Computed values

r2SCAN gives cubic U<sub>4</sub>Tc<sub>7</sub>Si<sub>6</sub> [Im-3m, No. 229] a local magnetic moment on U of 0.95 μB.

r²SCAN+rVV10 gives monoclinic Cs<sub>2</sub>Sc<sub>2</sub>PaTe<sub>6</sub> [C2/m, No. 12] a local magnetic moment on Pa of 1.05 μB.

r2SCAN predicts that trigonal SrYOsO<sub>6</sub> [P-31c, No. 163] has a local magnetic moment on Os of 0.45 μB and a local magnetic moment on O of 0.03 μB.

r2SCAN predicts that Ca2AlTiO6 [P21/c] has a local magnetic moment on Ti of -0.04 μB.

r2SCAN gives orthorhombic YbCoC<sub>2</sub> [Amm2, No. 38] a local magnetic moment on Yb of 0.45 μB and a local magnetic moment on Co of 0.50 μB. In the lab, it shows an ordered moment of 1.32 μB (for Yb, the amplitude of a sine-wave modulation, at 1.3 K, by neutron diffraction, on a powder).

r²SCAN+rVV10 gives monoclinic CoCrSe<sub>4</sub> [P2/m, No. 10] a local magnetic moment on Co of 0.32 μB and a local magnetic moment on Cr of 2.62 μB.

r²SCAN+U predicts that TiPO4 [Pnma] has a local magnetic moment on Ti of 0.70 μB.

r²SCAN+U predicts that monoclinic Cs<sub>3</sub>CeAc<sub>2</sub>O<sub>6</sub> [C2/m, No. 12] has a local magnetic moment on Ce of 0.93 μB.

r²SCAN+U gives orthorhombic LiGdMnO<sub>3</sub> [Cmcm, No. 63] a local magnetic moment on Gd of 6.82 μB and a local magnetic moment on Mn of -4.38 μB.

r²SCAN+rVV10 gives monoclinic RbReCl<sub>6</sub> [C2/c, No. 15] a local magnetic moment on Re of 1.25 μB.

r²SCAN+U gives orthorhombic Li<sub>3</sub>CrO<sub>4</sub> [P2<sub>1</sub>2<sub>1</sub>2<sub>1</sub>, No. 19] a local magnetic moment on Cr of 0.80 μB.

r2SCAN predicts that rhombohedral NaCrSeS [R3m, No. 160] has a local magnetic moment on Cr of 2.87 μB, a local magnetic moment on Se of -0.10 μB and a local magnetic moment on S of -0.06 μB.

r2SCAN predicts that tetragonal Ta<sub>2</sub>VFe [P4/mmm, No. 123] has a local magnetic moment on Ta of -0.16 μB, a local magnetic moment on V of -0.66 μB and a local magnetic moment on Fe of 1.46 μB.

r²SCAN+rVV10 gives monoclinic K<sub>2</sub>MnUTe<sub>4</sub> [P2/m, No. 10] a local magnetic moment on Mn of 4.52 μB and a local magnetic moment on U of 2.28 μB.

r²SCAN+rVV10 predicts that rhombohedral NaNpSe<sub>2</sub> [R-3m, No. 166] has a local magnetic moment on Np of 3.75 μB and a local magnetic moment on Se of -0.04 μB.

r²SCAN+U gives Tl2NiVF6 [Fm-3m] a local magnetic moment on Ni of 1.77 μB, a local magnetic moment on V of 2.31 μB and a local magnetic moment on F of 0.04 μB.